Sb6 Se5 Te1 in P3m1, No. 156 by SevenNet-l3i5 (machine-learned potential) (remark: doubtful: it includes the strain energy of another functional's geometry) → ΔEf -0.19 eV per atom
In1 Sb1 Te3 in R3m, No. 160 by TPSS (remark: doubtful: it includes the strain energy of another functional's geometry) → ΔEf -0.18 eV per atom
Al9 Mo1 Ta1 Ti1 in Fmm2, No. 42 by revTPSS → computed bandgap 0.00 eV
tin dioxide in R32, No. 155 by PBE → second-order elastic constant C33 76.13 GPa, second-order elastic constant C44 10.46 GPa, Poisson's ratio from the Hill-averaged bulk and shear moduli 0.391, polycrystalline longitudinal elastic wave velocity vl 3.139 km/s, shear sound speed (polycrystalline) 1.330 km/s, Debye temperature (elastic) 149.2 K; vs measured: SnO2 (P42/mnm): Poisson's ratio = 0.29 (298 K), Debye temperature = 555 K (single crystal, from elastic constants, from ultrasonic elastic constants); SnO2 (cassiterite, P42/mnm): transverse speed of sound = 3.4 km/s (mean value for mineral); SnO2 (rutile, P42/mnm): longitudinal speed of sound = 7.02 km/s
Co1 Mn3 Te4 in P-3m1, No. 164 by PBEsol (remark: not the ground state) → ΔEf -0.04 eV per atom
CaH12O6Br2 in P321, +1% uniaxial strain along [0001], other dimensions held by PBEsol → low-frequency dielectric constant 7.8
F4 K1 V1 in Pmmn, No. 59 by PBE+U → length of lattice vector a 7.763 Å, unit-cell edge length b 7.770 Å, cell parameter along the c axis 6.163 Å
Al1 Cu1 in Pm-3m, No. 221 by WC → mean density of states in a window of roughly ±0.2 eV centred on EF 0.300 states/eV per atom, ⟨vF⟩ 8.920 10⁵ m/s
Al1 Ga1 In1 Sb3 in Imm2, No. 44 by MACE-MPA-0+D3(BJ) (machine-learned potential) → ΔEf -0.07 eV per atom
ordered GaSe0.5S0.5 in P-6m2, No. 187, under uniaxial strain of -2.4% in the [1-100] direction by r2SCAN+rVV10 → computed lowest direct bandgap 1.632 eV
KNiPS4 in P42/mnm, +1% biaxial strain in the (001) plane by PET-OMat-S (machine-learned potential) → total energy per atom referenced to zero strain 1.021 meV atom⁻¹, mean in-plane normal stress in the tension-positive convention 0.577 GPa
ordered In0.75Ga0.25Te0.25Se0.75 in Cm, No. 8 by LDA → cell volume per atom 28.7 Å³ per atom
rutile titanium dioxide in P42/mnm, No. 136, +1.5% equibiaxial strain in (100) by PET-MAD-S 1.6 (machine-learned potential) → cell volume per atom 10.5 Å³ per atom; vs measured: unstrained TiO2 (P42/mnm): volume = 10.40 Å³/atom (diffraction)
ordered WS0.5Se1.5 in P3m1, No. 156 by rev-vdW-DF2 → computed bandgap 0.71 eV
Ca2CdGeO5 in Pmm2 by PBE → longest Cd–neighbour distance in the first coordination sphere 2.155 Å
WO3 in P4/nmm by PET-OMAD-S (machine-learned potential) → second-order elastic constant C44 57.97 GPa, Poisson's ratio from the Hill-averaged bulk and shear moduli 0.268, polycrystalline longitudinal elastic wave velocity vl 6.576 km/s, shear sound speed (polycrystalline) 3.700 km/s, Debye temperature (elastic) 509.6 K; vs measured: WO3 (phase not stated): Debye temperature = 380 K (1 to 55 K, calorimetric, heat capacity)